Computed values

| crystal | symmetry | system | method | remark | volume [Å³/atom] | measured |
|---|---|---|---|---|---|---|
| nevskite (BiSe) | - | - | r2SCAN+D3(BJ) | - | 30.0 | BiSe (Fm-3m): volume 26.87 Å³/atom (diffraction) |
| lead mercury zinc sulfide (Pb3HgZn3S7) | R3m | - | GGA-PBEsol | - | 25.5 | - |
| Pt4MgGa5 | Cm | +2% uniaxial strain along [001] | CHGNet 0.3.0 (machine-learned potential) | doubtful: it relaxed to a cell whose proportions differ from the given one's by over 8% | 17.2 | - |
| HfPbSiO5 | C2/c | biaxial ε∥ = -0.75%, (100) plane | r²SCAN | - | 13.4 | - |
| rock-salt ZnSe | - | under 4 GPa | GGA-PBEsol | - | 17.5 | ZnSe (F-43m) at ambient pressure: volume 22.55 Å³/atom (diffraction) |
| scandium titanium indium oxide (Sc2TiInO6) | R3 | under 2 GPa | PET-OMat-S (machine-learned potential) | - | 11.9 | - |
| Ga2Se3 | P61 | -0.5% biaxial strain in the (10-10) plane | HSE06 | - | 25.3 | unstrained Ga2Se3 (Cc): volume 24.56 Å³/atom (diffraction) |
| AlRu7 intermetallic | Fm-3m | - | r²SCAN | - | 13.6 | - |
| Al2InB2Sb4As | Imm2 | - | MACE-MPA-0 (machine-learned potential) | - | 24.5 | - |
| ullmannite-type BiIrSe | - | -0.8% uniaxial strain parallel to [111] | GGA-PBEsol | - | 20.8 | - |
| Cu4CaSbAs | Cmmm | under 12 GPa | SCAN | - | 14.9 | - |
| Ti4Mo3 intermetallic | C2/m | biaxial ε∥ = -1.5%, (100) plane | r²SCAN | - | 15.9 | - |
| Cu2LaAsP | Cmcm | - | PET-OMat-S (machine-learned potential) | - | 18.0 | - |
| TaRh2Co intermetallic | Ama2 | - | PET-OMat-S (machine-learned potential) | - | 14.0 | - |
| MoRu12 intermetallic | Im-3 | biaxial ε∥ = +0.75%, (001) plane | r²SCAN | - | 14.3 | - |
| In5AlP5Sb | P3m1 | +1% uniaxial strain along [1-100] | GGA-PBEsol | - | 26.0 | - |
| C5H12Cl2N4OZn | P-1 | under 6 GPa | PET-OMat-S+D3(BJ) (machine-learned potential) | - | 8.3 | C5H12Cl2N4OZn (P-1) at ambient pressure: volume 11.14 Å³/atom (100 K, diffraction) |
| hafnium tungsten boride (HfWB2) | Amm2 | - | r²SCAN | - | 11.4 | - |
| Ni2Hf2SiGe3 | Amm2 | - | r²SCAN | - | 15.3 | - |
| scandium silver copper fluoride (ScAgCu2F8) | I-4 | biaxial ε∥ = +1.2%, (001) plane | r²SCAN | - | 12.3 | - |
| MgIn2 intermetallic | I4/mmm | - | MACE-MPA-0 (machine-learned potential) | - | 24.7 | - |
| SnMo3S2Te6 | P3m1 | - | rev-vdW-DF2 | - | 24.4 | - |
| hafnium tin selenide (Hf2Sn3Se10) | C2/m | biaxial ε∥ = +1.5%, (001) plane | rev-vdW-DF2 | - | 26.4 | - |
| 2H-NiBaO3 | - | - | r²SCAN | - | 13.2 | volume 13.20 Å³/atom (diffraction) |